Calculated properties

Crystal  Space group  Case  lab value  Method  Remark  Result
Rb2Ti6O13  C2/m, #12  -  -  SOGGA  -  computed maximum gap around the Fermi energy 2.746 eV; computed E_gap (HOMO-LUMO) 2.746 eV
KFeMo2O8  P-3m1, #164  neutral oxygen vacancy defect (Vac_O) (1-fold site), simulation box of 36 atoms  -  hybrid DFT (HSE06)  doubtful  computed maximum gap around the Fermi energy 2.371 eV; computed E_gap (HOMO-LUMO) 0.000 eV; total magnetization of the cell 13 Bohr magnetons; largest local magnetic moment (spin contribution) 4.133 Bohr magnetons
Ga3AlPAs3  P3m1  -  -  HSE12  -  computed maximum gap around the Fermi energy 1.998 eV; computed E_gap (HOMO-LUMO) 1.998 eV
YSc5N6  P4/mmm  neutral N vacancy (site 3 of 4), 48-atom cell  -  hybrid DFT (HSE06)  -  computed maximum gap around the Fermi energy 0.309 eV; computed E_gap (HOMO-LUMO) 0.000 eV
KThCuS3  Cmcm, #63  neutral copper-on-sulfur antisite (Cu_S) (5-fold site), simulation box of 36 atoms  undoped KThCuS3 (Cmcm): optical gap 2.95 eV (at an unstated temperature, by optical spectroscopy)  vdW-DF2  -  computed maximum gap around the Fermi energy 1.492 eV; computed E_gap (HOMO-LUMO) 0.178 eV
Zr6CI12  R-3  neutral I vacancy (2-fold site), 38-atom cell  -  hybrid DFT (HSE06)  -  computed maximum gap around the Fermi energy 0.732 eV; computed E_gap (HOMO-LUMO) 0.732 eV; total magnetization of the cell 1 Bohr magnetons; largest local magnetic moment (spin contribution) 0.222 Bohr magnetons
AuCoS2  P2/c, #13  -  -  hybrid DFT (HSE06)  -  computed maximum gap around the Fermi energy 0.762 eV; computed E_gap (HOMO-LUMO) 0.762 eV
Zn4P6N12S  I-43m, #217  tin incorporated on the phosphorus sublattice (Sn_P), sublattice concentration 1/12  -  DFT (r2SCAN)  -  computed maximum gap around the Fermi energy 4.254 eV; computed E_gap (HOMO-LUMO) 0.000 eV